Calculations on rocksalt LiF with r2SCAN meta-GGA yield a volume of 8 Å3/atom. Measurements on it find a volume of 8.17 Å³/atom (diffraction).